At the PBEsol level, BaSO4 (space group I41/amd) (remark: without LO-TO splitting) shows an ω_max(Γ) of 1069 cm-1. Measurements on BaSO4 (Pnma) find a highest zone-centre phonon of 1166 cm⁻¹ (295 K, Raman spectroscopy).
At the GW (G0W0 from HSE06) level, InAl3P4 (space group P-4m2) shows a calculated minimum direct band gap of 2.594 eV.
According to HSE06, BaCaAu4Si4 (space group Cmmm) has a N(E) within ~0.2 eV of EF of 0.278 states/eV per atom.
According to HSE06, Rb2AuCl (space group Cmcm) (remark: without LO-TO splitting) has an ω_max(Γ) of 143 cm-1.